DFT results

| compound | space group | system | method | remark | result | experimental value |
|---|---|---|---|---|---|---|
| HfPd2O6 | P-31m | - | PBE0 | - | theoretical E_g^dir 3.458 eV | - |
| TiAg | No. 51 | +1.2% isotropic strain within the (010) plane | DFT (PBEsol) | doubtful | strain energy 2.998 meV per atom | - |
| CaSiN2 | Cmce | - | MS-PBEl | - | theoretical E_g^dir 2.607 eV | CaSiN2 (Pbca): optical gap = 4.5 eV (at an unstated temperature, by diffuse reflectance) |
| AgGeNS | No. 15 | - | DFT (r2SCAN) | - | E_form 0.14 eV per atom | - |
| SrNiSeO6 | P312 | on the lattice of SrNiTeO6 | hybrid DFT (HSE06) | - | theoretical E_g^dir 2.956 eV | - |
| TiAl2 | No. 11 | - | hybrid DFT (HSE06) | - | atomic volume 16.0 Å³ per atom | TiAl2 (Cmmm): volume = 16.09 Å³/atom (diffraction) |
| NaInTe2 | I-42d | - | DFT (r2SCAN) | - | average electron effective mass 0.24 mₑ | - |
| CaAgInSi2 | No. 119 | - | MACE-MPA-0 (machine-learned potential) | - | Voigt–Reuss–Hill shear modulus 14.46 GPa; modulus of elasticity (Hill average) 40.17 GPa; C11 88.85 GPa; C12 33.21 GPa; C13 48.05 GPa; C33 116.3 GPa | - |
| 2H-VS2 | - | - | PBEsol+DMFT | - | largest long-lived d-shell local moment in the paramagnetic state 0.470 Bohr magnetons; largest instantaneous d-shell magnetic moment 1.805 Bohr magnetons; quasi-particle mass in units of the bare band mass 1.496 | - |
| RbNaMgO2 | No. 15 | under an applied pressure of 20 GPa | DFT (PBEsol) | - | low-frequency dielectric constant 8.2 | - |
| Li2AcInSe3S | Cm | - | DFT (r2SCAN) | - | E_form -1.54 eV per atom | - |
| ordered Zr0.5Ti0.5Fe2 | No. 216 | - | DFT (PBEsol) | doubtful | atomic volume 13.1 Å³ per atom | - |